Simulation summary

Compound	Symmetry	System	Theory	Remark	Result	measured
Hf3N2	R3m	-	PBEsol	-	volume 13.6 Å³/atom	-
CrCoB8 (chromium cobalt boride)	C2/m	-	PBE	-	mean distance from the Co site to its 12 nearest neighbours 2.153 Å	-
RuCoPtSi6 (ruthenium cobalt platinum silicide)	P3m1	-	PBE	-	density of states within about 0.4 eV of the Fermi level 0.349 states/eV per atom	-
HfZrO4 (hafnium zirconium oxide)	Pc	under biaxial strain of -1% in the (010) plane	PBE	-	hole mass (harmonic mean over directions) 1.904 m_e	-
monoclinic InSe	-	under biaxial strain of +3.6% in the (001) plane	PBE+D3(BJ)	-	lowest optical phonon at the zone centre (negative if imaginary) 39.52 cm⁻¹	-
Al2PAs	P-4m2	+1.5% shear strain between [001] and [110]	r²SCAN	-	energy relative to the unstrained cell 0.954 meV/atom; shear stress 0.940 GPa	-
intermetallic Co2GaAl	P4/mmm	under biaxial strain of +2% in the (110) plane	PBE	-	density of states within about 0.2 eV of the Fermi level 0.557 states/eV per atom; mean Fermi velocity 2.491 10⁵ m/s; energy relative to the unstrained cell 9.670 meV/atom; mean in-plane stress, positive in tension 6.333 GPa	-
InGa3Se3S	P3m1	under biaxial strain of +1.5% in the (0001) plane	PBE+D3(BJ)	-	strain normal to the (0001) plane -1.004 %	-
Nb4As3P	P1	P1 site ordering, fraction of unlike pairs = 50%	SevenNet-0 (machine-learned potential)	-	volume 17.6 Å³/atom	-
intermetallic FePtNi2	P-3m1	-	PBE	-	net magnetic moment 1.08 μB/atom	-
B2NSb	P3m1	-	HSE06	-	theoretical band gap 0.00 eV	-
ScInTiSiO7	P1	-	MACE-MPA-0 (machine-learned potential)	-	volume 13.0 Å³/atom	-
fluorite-type AuIn2	-	-	r²SCAN	-	volume 23.7 Å³/atom	volume 22.91 Å³/atom (diffraction)
cubic perovskite KZnF3	-	-	HSE06@PBE	-	theoretical band gap 6.10 eV	-
Ti3O5 (titanium oxide)	C2/m	biaxially strained by +1% in the (100) plane, cell otherwise fixed	SCAN	-	theoretical band gap 0.00 eV	unstrained Ti3O5 (C2/m): band gap 0.3 eV (single crystal, 295 K, onset of optical conductivity from polarized reflectivity)
LaZnPO	P4/nmm	under biaxial strain of +0.5% in the (100) plane	PET-OMAD-S (machine-learned potential)	-	volume 17.6 Å³/atom	-
ReO3-type WO3	-	uniaxially strained by -1.2% along [111]	MACE-MPA-0 (machine-learned potential)	-	energy relative to the unstrained cell 1.101 meV/atom; uniaxial stress, positive in tension -2.006 GPa	-
TaNbN2 (tantalum niobium nitride)	P-6m2	-	WC	-	formation energy -1.55 eV/atom	-
δ-WN	P-6m2	under biaxial strain of -1.5% in the (0001) plane	PET-OMAD-S (machine-learned potential)	without LO-TO splitting	highest zone-center phonon frequency 477 cm-1	-
rock-salt AgF	Fm-3m	-	r2SCAN+D4	-	volume 14.7 Å³/atom	volume 14.89 Å³/atom (diffraction)
Al3PAsSb	P3m1	-	LDA	-	volume 23.4 Å³/atom	-
SbF3	Fm-3m	-	r²SCAN	-	density 6.750 g/cm³; mean distance to the nearest neighbour 2.426 Å; lattice constant a 5.603 Å; mean distance from the Sb site to its 8 nearest neighbours 2.426 Å	SbF3 (orthorhombic, Ama2): density 4.379 g/cm³ (294 K)
intermetallic TaRuAlCo	Pmmm	-	LDA	-	volume 13.4 Å³/atom	-
intermetallic Ta2WMo2	I4mm	under biaxial strain of -1.5% in the (001) plane	PBE	-	volume 16.3 Å³/atom	-
NbIr6Ge6 (niobium iridium germanide)	P6/mmm	-	PBEsol	-	formation energy -0.13 eV/atom	-
Ge2STe	Cm	-2% biaxial strain in the (100) plane	HSE06@PBE	-	theoretical smallest direct gap 0.632 eV	-
rock-salt PbSe	Fm-3m	-	r²SCAN	-	shear modulus (Hill average) 30.48 GPa; Young's modulus (Hill average) 76.88 GPa; elastic constant C11 133.6 GPa; elastic constant C12 13.64 GPa; elastic constant C44 18.66 GPa	shear modulus 26.2 GPa (isotropic average of measured elastic constants), Young's modulus 66.9 GPa (clausthalite), C11 123.7 GPa (300 K), C12 19.3 GPa (300 K), C44 15.91 GPa (298 K)
intermetallic LaRu3Pb2	P6/mmm	-	PET-OMat-S (machine-learned potential)	-	lowest optical phonon at the zone centre (negative if imaginary) -91.14 cm⁻¹	-
LuSi2TaO8	I-4	-	MACE-MPA-0+D3(BJ) (machine-learned potential)	without LO-TO splitting	highest zone-center phonon frequency 854 cm-1	-
CdZnTe2 (cadmium zinc telluride)	R3m	-	PBE	-	theoretical smallest direct gap 0.659 eV	-
InGaAl2O6 (indium gallium aluminum oxide)	Cm	uniaxially strained by +1% along [001]	LDA	-	lattice constant a 11.25 Å; lattice constant b 2.981 Å; lattice constant c 6.239 Å; density 5.505 g/cm³; mean distance to the nearest neighbour 1.871 Å; shortest distance from Al to its first shell of neighbours 1.738 Å	-
TaP (tantalum phosphide)	I41md	-	WC	-	energy relative to the WC type structure -3.80 meV/atom	-